MoSi2-type FeAl2 (space group I4/mmm), (100) surface, 4.5 Å film by LDA (remark: doubtful) → calculated bandgap energy 0.00 eV
SnC (space group P3m1) by PBEsol → lattice parameter along the a axis 3.541 Å, c-axis length 9.017 Å, ρ_calc 6.652 g/cc, nearest-neighbor distance averaged over all atoms 1.973 Å, shortest interatomic contact 1.546 Å
tetragonal BaO2(001) (space group I4/mmm, no. 139), thickness t = 6.9 Å by HSE06@PBE → ionization potential (IP) 5.66 eV
In2S4Zn, neutral In-on-Zn antisite (InZn) in a sheet, relative to the pure elements, supercell of 28 atoms by PET-OMat-S (machine-learned potential) → ΔEf -0.45 eV
orthorhombic GeS (space group Pnma, no. 62), two-dimensional structure, 3L by revPBE → ionization potential (IP) 4.79 eV; vs experiment: GeS (orthorhombic layered, Pnma): ionisation energy = 5.74 eV (XPS)
monoclinic FePtSi2(001) (space group P21, no. 4), thickness t = 9.4 Å by WC (remark: doubtful: it includes the strain energy of another functional's geometry) → surface energy 1.96 J/m2
monoclinic NbS4Sb (space group P2/m, no. 10), two-dimensional structure, 3L by r²SCAN+D3(BJ)-ATM+SOC → density of states within about 0.2 eV of the Fermi energy 0.168 states/eV per atom
α-quartz O2Si (space group P3121, no. 152) by HSE06@PBE → calculated largest energy gap near the Fermi level 7.535 eV, calculated highest occupied to lowest unoccupied eigenvalue gap 7.535 eV; vs experiment: band gap = 9.0 eV (quartz, approximate)
t-Se, neutral interstitial Se (Se_i), relative to the pure elements, supercell of 27 atoms by PBE+D3 (remark: doubtful: it includes the strain energy of another functional's geometry) → ΔEf 1.48 eV
hexagonal C2SiZr(10-10) (space group P63mc, no. 186), thickness t = 8.5 Å by r2SCAN → electron affinity 2.78 eV
rhombohedral GeS2Sb2Te2 (space group R3m, no. 160), neutral Sb vacancy (VSb) (next to 6 Te), relative to the pure elements, supercell of 28 atoms by LDA (remark: doubtful: it includes the strain energy of another functional's geometry) → ΔEf 1.65 eV
tetragonal HfO2(100), thickness t = 5.4 Å by r2SCAN (remark: doubtful: it includes the strain energy of another functional's geometry) → surface energy 2.09 J/m2
trigonal Mg3Se5TeZn3 (space group P31m, no. 157) by PBEsol → incompressibility 53 GPa
cubic GaMn3 (space group Fm-3m, no. 225) by LDA (remark: not the ground state) → average electron speed at the Fermi level 1.764 10⁵ m/s, largest atomic spin magnetic moment 0.000 μB; vs experiment: GaMn3 (I4/mmm): ordered moment = 2 μB (powder, for Mn, neutron diffraction)
rhombohedral SSb2SeTe (space group R3m, no. 160) by PBE+D3(BJ) → lattice parameter along the a axis 4.063 Å, c-axis length 28.25 Å, ρ_calc 5.947 g/cc, nearest-neighbor distance averaged over all atoms 2.824 Å, average interlayer distance d 9.417 Å
orthorhombic Si2TiZr (space group Pmc21, no. 26) by PBE → density of states within about 0.2 eV of the Fermi energy 0.310 states/eV per atom